C6H9N3O5 (P-1): calculated and measured properties

Volume
- experiment: 9.26 Å³/atom (120 K, diffraction)
- calculated, r²SCAN+rVV10: 8.78 Å³/atom